Calculated properties

Task: estimate the r2SCAN result for the (001) surface of galena (PbS) [Fm-3m] (8.9 Å film).
Answer: E_vac − E_VBM 4.6 eV
When PbS (Fm-3m) is measured, the ionisation energy is 5 eV (photoemission threshold).

Task: estimate the LDA result for a baddeleyite-type HfO2(010) slab (slab thickness = 5.1 Å).
Answer: E_vac − E_VBM 4.1 eV

Q: What does PBEsol give for an orthorhombic Zn3MgO4(010) slab [Amm2, #38] (slab thickness = 7.8 Å) (remark: doubtful: the cell's symmetry or starting geometry may have kept it from a lower structure)?
A: The E_vac − E_VBM is 5.9 eV.

Task: estimate the HSE06 result for a sheet of ZrSnS4 [P2/m] (2 layers).
Answer: E_vac − E_VBM 7.2 eV

Task: estimate the RPBE result for a rock-salt YN(001) slab [Fm-3m, #225] (slab thickness = 7.3 Å).
Answer: E_vac − E_VBM 3.0 eV

Task: estimate the PBE result for a rhombohedral GaInS3(10-10) slab [R32, #155] (slab thickness = 5.5 Å).
Answer: E_vac − E_VBM 6.4 eV

Task: estimate the HSE06@PBE result for a rhombohedral CsICl2(10-10) slab [R-3m, #166] (slab thickness = 7.2 Å).
Answer: E_vac − E_VBM 6.7 eV

Q: What does HSE06 give for a zinc-blende BP(110) slab (slab thickness = 20.8 Å)?
A: The E_vac − E_VBM is 5.9 eV.

Q: What does HSE06@PBE give for a (110)-oriented film of ZnCdTe2 (thickness t ≈ 9 Å)?
A: The E_vac − E_VBM is 5.7 eV.

Task: estimate the PBEsol result for the (010) surface of Ga3PAsSb [Cm] (6.1 Å film).
Answer: E_vac − E_VBM 5.0 eV

Task: estimate the PBE0@PBE result for a tetragonal SnF2(001) slab [P4_12_12, #92] (slab thickness = 6.4 Å).
Answer: E_vac − E_VBM 6.7 eV

Task: estimate the HSE06@PBE result for a 2D form of rhombohedral WS2 (1 monolayer).
Answer: E_vac − E_VBM 5.9 eV
When WS2 (R3m) is measured, the ionisation energy is 5.74 eV (film, 1 layer).

Q: What does PBE give for a monoclinic WZnO4(001) slab (slab thickness = 5.0 Å)?
A: The E_vac − E_VBM is 7.8 eV.

Task: estimate the LDA result for the (010) surface of GaAlAs2 [Cm] (8.0 Å film).
Answer: E_vac − E_VBM 5.4 eV

Task: estimate the PBE+D3(BJ) result for a (0001)-oriented film of Si3N4 (approximately 7 Å thick, with As on the outermost N sites).
Answer: E_vac − E_VBM 5.3 eV

Q: What does AM05 give for a monoclinic AlGaS3(001) slab [C2/m, #12] (slab thickness = 6.8 Å)?
A: The E_vac − E_VBM is 6.4 eV.

Q: What does PBEsol give for an orthorhombic B3NP2(100) slab [Imm2, #44] (slab thickness = 9.0 Å)?
A: The E_vac − E_VBM is 5.7 eV.

Q: What does LDA give for an orthorhombic ZnCdO2(010) slab [Pmc2_1, #26] (slab thickness = 12.1 Å)?
A: The E_vac − E_VBM is 6.0 eV.

Task: estimate the optB88-vdW result for the (11-20) surface of In2GaP3 [P3m1] (8.1 Å film).
Answer: E_vac − E_VBM 5.3 eV

Task: estimate the r2SCAN result for a (100)-oriented film of Al3P2As (~8 Å thick ({110} of the parent cubic lattice)).
Answer: E_vac − E_VBM 5.9 eV

Q: What does LDA give for a 2D form of PtZr2Se2S4?
A: The E_vac − E_VBM is 6.2 eV.

Q: What does PBE+rVV10L give for a ZnO(10-10) slab (slab thickness = 11.2 Å)?
A: The E_vac − E_VBM is 5.8 eV.
When it is measured, the ionisation energy is 8 eV ((10-10) face).

Q: What does HSE06@PBE give for a sheet of Sn2S3Se [Cm] (1 layer) (remark: doubtful)?
A: The E_vac − E_VBM is 6.8 eV.

Q: What does PBE give for the (0001) surface of alpha-Ga2O3 [R-3c] (9.1 Å film)?
A: The E_vac − E_VBM is 6.8 eV.

Q: What does rev-vdW-DF2 give for a 2D form of rhombohedral SnZnS2 [R3m, #160] (2 ML) (remark: doubtful)?
A: The E_vac − E_VBM is 5.8 eV.

Task: estimate the RPBE result for a pyrite PtP2(001) slab (slab thickness = 5.7 Å).
Answer: E_vac − E_VBM 5.3 eV

Q: What does r2SCAN give for a 2D form of SnSiSSe3 (remark: doubtful)?
A: The E_vac − E_VBM is 6.1 eV.

Q: What does PBEsol give for the (10-10) surface of Pb3SeTe2 [P-3m1] (3.9 Å film)?
A: The E_vac − E_VBM is 4.1 eV.

Task: estimate the PBE result for the (110) surface of chalcopyrite CuInSe2 [I-42d] (4.2 Å film).
Answer: E_vac − E_VBM 5.3 eV
When CuInSe2 (I-42d) is measured, the ionisation energy is 5.65 eV (single crystal, (011) face, photoelectron spectroscopy).

Task: estimate the PBEsol result for the (10-10) surface of 4H-Ge [P63/mmc] (3.5 Å film, hydrogen-capped).
Answer: E_vac − E_VBM 4.8 eV

Task: estimate the r²SCAN+rVV10 result for a tetragonal Sn2CdBeP4(100) slab [I-4, #82] (slab thickness = 14.2 Å).
Answer: E_vac − E_VBM 4.9 eV

Q: What does PBE give for a trigonal GaIn2As3(11-20) slab [P3m1, #156] (slab thickness = 6.4 Å)?
A: The E_vac − E_VBM is 5.0 eV.